Simulation summary

Q: What does SCC-DFTB (tight binding) give for open-framework elemental silicon (Si24) ((001) plane strained biaxially by -2.25%, remaining dimensions unchanged) (remark: without LO-TO splitting)?
A: The highest phonon wavenumber at q = 0 (without LO–TO splitting) is 549 cm⁻¹.
In experiments on unstrained Si (diamond cubic, Fd-3m), the highest zone-centre phonon is 520 cm⁻¹ (single crystal, micro-Raman).

Task: estimate the r2SCAN meta-GGA result for GeSb2S4 [I-4m2].
Answer: mean atomic volume 23.1 A^3/atom

Q: What does PET-MAD-S 1.6 (machine-learned potential) give for rutile-type zirconium oxide?
A: The lowest optical phonon frequency at Γ (imaginary shown as negative) is 105.2 cm⁻¹.

Q: What does DFT-LDA give for TiHfSr2O6 [Amm2]?
A: The mean atomic volume is 12.6 A^3/atom.

Task: estimate the PBE+D3(BJ) result for BiBe2I [P3m1].
Answer: mean atomic volume 25.1 A^3/atom

Q: What does r2SCAN+rVV10 give for chromium monoboride (CrB) [Cmcm] (uniaxial [010] strain of +2%)?
A: The density of states within about 0.2 eV of the Fermi energy is 0.617 states/eV per atom, the average Fermi velocity is 3.559 10⁵ m/s, the strain energy per atom is 5.588 meV per atom and the uniaxial stress (+ tensile, − compressive) is 10.70 GPa.

Task: estimate the WC result for ZnFe3 [Pm-3m] (in the Fe3Ag lattice).
Answer: density of states within about 0.2 eV of the Fermi energy 0.782 states/eV per atom, average Fermi velocity 2.799 10⁵ m/s, degree of spin polarisation around E_F -45.33 % and maximum local spin moment 2.547 μB

Q: What does DFT-LDA give for cubic barium titanium oxide?
A: The calculated E_g^dir is 1.833 eV.
When it is measured, the band gap is 3.41 eV (thermal gap from high-temperature equilibrium conductivity (above 600 C), conductivity minimum vs PO2).

Task: estimate the r2SCAN+rVV10 result for boron monophosphide (BP) [P63/mmc].
Answer: energy relative to wurtzite 405.5 meV per atom

Q: What does AM05+U give for TiHfSrBaO6 [Pmmm] (uniaxial [001] strain of -1%)?
A: The strain energy per atom is 1.199 meV per atom and the uniaxial stress (+ tensile, − compressive) is -2.724 GPa.

Q: What does GFN1-xTB (tight binding) give for Ga4PAs2Sb [Pmm2]?
A: The mean atomic volume is 24.7 A^3/atom.

Q: What does DFT (PBEsol) give for Ba2TiPbO6 [Fm-3m]?
A: The ν_VRH is 0.254, the polycrystalline longitudinal sound velocity is 5.956 km s⁻¹, the polycrystalline transverse sound velocity is 3.420 km s⁻¹ and the Debye temperature Θ_D from the average sound velocity is 468.4 K.

Task: estimate the AM05 result for MnAuSb [I-4m2] (in the CuMnSb lattice).
Answer: density of states within about 0.4 eV of the Fermi energy 0.270 states/eV per atom and maximum local spin moment 3.945 μB
Experiment gives unstrained MnAuSb (F-43m) an ordered moment of 4.2 μB (for Mn).

Q: What does DFT (PBEsol) give for Al8Cu2PtRh [C222]?
A: The density of states within about 0.4 eV of the Fermi energy is 0.400 states/eV per atom.

Q: What does SevenNet-0 (machine-learned potential) give for zinc-blende GaBi [F-43m]?
A: The mean atomic volume is 33.2 A^3/atom.

Q: What does r2SCAN meta-GGA give for InCa2 [Pnma]?
A: The mean atomic volume is 32.2 A^3/atom.
Experimentally, it has a volume of 32.53 Å³/atom (diffraction).